Calculated properties

[r2SCAN meta-GGA] rhombohedral LiRh6B [R-3, #148]: bulk modulus B0 = 215 GPa
[r2SCAN meta-GGA] orthorhombic CaPtZn2 [Cmcm, #63]: bulk modulus B0 = 58 GPa
[r2SCAN meta-GGA] cubic sodium hydride [F-43m, #216]: bulk modulus B0 = 18 GPa; vs measured: NaH (NaCl, Fm-3m): bulk modulus = 19 GPa
[r2SCAN meta-GGA] Ni6Si2B [P-62m]: bulk modulus B0 = 235 GPa
[r2SCAN+rVV10] orthorhombic Sc2GeF8 [Imm2, #44]: bulk modulus B0 = 44 GPa
[r2SCAN meta-GGA] rhombohedral copper chromium diselenide [R3m, #160]: bulk modulus B0 = 83 GPa
[r2SCAN+rVV10] trigonal KNi2AlO6 [P-31m, #162]: bulk modulus B0 = 76 GPa
[r2SCAN meta-GGA] Rb2ZrF6 [P-3m1]: bulk modulus B0 = 28 GPa
[r2SCAN+rVV10] groutite (manganese(III) oxyhydroxide): bulk modulus B0 = 104 GPa; vs measured: bulk modulus = 84 GPa (powder, energy-dispersive XRD in a multi-anvil press)
[r2SCAN+rVV10] orthorhombic Tl2SrSnS4 [P2_12_12, #18]: bulk modulus B0 = 30 GPa
[r2SCAN meta-GGA] LuCuSn [F-43m]: bulk modulus B0 = 89 GPa
[DFT (PBE)] Laves phase Mg2Cu3Si: bulk modulus B0 = 100 GPa
[r2SCAN meta-GGA] B2 LaMg: bulk modulus B0 = 35 GPa
[r2SCAN meta-GGA] orthorhombic NiPdSi [Pnma, #62]: bulk modulus B0 = 203 GPa
[r2SCAN+rVV10] K5CuSb2 [R-3m]: bulk modulus B0 = 18 GPa
[r2SCAN+rVV10] Bi2ZnO2Cl4 [P-4m2]: bulk modulus B0 = 39 GPa
[r2SCAN meta-GGA] KNbSe2 [P63/mmc], no spin: bulk modulus B0 = 64 GPa
[r2SCAN meta-GGA] monoclinic magnesium pyrovanadate [C2/m, #12]: bulk modulus B0 = 114 GPa
[r2SCAN meta-GGA] tetragonal RuIrZn2 [P4/mmm, #123]: bulk modulus B0 = 193 GPa
[r2SCAN meta-GGA] tetragonal Zr4MoSiB2 [I4/mcm, #140]: bulk modulus B0 = 155 GPa
[DFT (PBE)] hexagonal BaP2N4 [P6_322, #182]: bulk modulus B0 = 144 GPa
[r2SCAN meta-GGA] monoclinic BaB2O3F2 [P2_1, #4]: bulk modulus B0 = 93 GPa
[r2SCAN meta-GGA] HfZrSi2Se2 [P4/nmm]: bulk modulus B0 = 65 GPa
[r2SCAN+rVV10] triclinic thallium antimony telluride [P-1, #2]: bulk modulus B0 = 23 GPa
[r2SCAN meta-GGA] hexagonal EuNb3S6 [P6_322, #182]: bulk modulus B0 = 68 GPa
[r2SCAN meta-GGA] cubic uranium dinitride [Fm-3m, #225]: bulk modulus B0 = 270 GPa
[DFT (PBE)] Ca2Er2Mg3 [I4/mmm]: bulk modulus B0 = 31 GPa
[r2SCAN meta-GGA] NpOSe [P4/nmm]: bulk modulus B0 = 115 GPa
[r2SCAN meta-GGA] hexagonal BaAuGa [P6_3/mmc, #194]: bulk modulus B0 = 47 GPa
[r2SCAN meta-GGA] orthorhombic BaMgPt2Ag2 [Cmmm, #65]: bulk modulus B0 = 81 GPa
[r2SCAN meta-GGA] Nb2N [I41/amd]: bulk modulus B0 = 250 GPa
[r2SCAN meta-GGA] B2 TiZn [Pm-3m, #221]: bulk modulus B0 = 126 GPa